Computed values

Crystal & Symmetry & Theory & Result & measured \\
\hline
Hg3SnF6 & R-3 & r²SCAN & V/N 17.9 Å³/atom & - \\
(NO)(ClF2) & P2_1/m & HSE06+D3 & computed band gap 3.20 eV & - \\
TiAl2 & I4/mmm & r²SCAN & density ρ 3.53 g/cm3; E_coh 4.23 eV atom⁻¹; DOS at the Fermi level 0.441 per eV per atom & TiAl2 (I41/amd): density 3.512 g/cm³ (X-ray density) \\
CaBeB2O5 & C2 & r2SCAN+rVV10 & lowest Γ-point optical vibrational wavenumber 171 1/cm; highest Γ-point phonon frequency without LO–TO splitting 1423 1/cm & - \\
Mg2Pb & Fm-3m & r²SCAN & computed band gap 0.26 eV & - \\
TlLaO2 & R-3m & HSE06, of the electrons alone, at long wavelengths & birefringence 0.092; refractive index 2.344 & - \\
TlPbBi & P-6m2 & r2SCAN with spin-orbit coupling & average band spin splitting at the Fermi energy calculated with r2SCAN 180 meV & - \\
TaNb6Bi & Pm-3 & linear response in PBEsol & total EPC strength 0.36 & - \\
V2O5 & P-4m2 & r²SCAN & electronic part of the relative permittivity (ε_el) 5.87; frequency of the lowest-lying optical mode 31 1/cm; max. Gamma-point phonon frequency (incl. LO/TO splitting) 1053 1/cm; greatest of the three principal refractive indices 2.55; largest principal component of the Born dynamical charge on vanadium 8.60 e & V2O5 (Pmmn): electronic permittivity 4 \\
CaSc2S4 & Cmcm & r2SCAN+rVV10 & V/N 20.6 Å³/atom & CaSc2S4 (Pnma): volume 20.63 Å³/atom (diffraction) \\
β-ZrNI & - & r2SCAN+rVV10 & total magnetic moment per atom 0.00 μB per atom & - \\
Li3AlF6 & R-3 & r²SCAN & electronic part of the relative permittivity (ε_el) 1.92; frequency of the lowest-lying optical mode 160 1/cm; max. Gamma-point phonon frequency (incl. LO/TO splitting) 728 1/cm; reciprocal effective permittivity for polarons (1/ε∞ − 1/ε0) 0.387 & - \\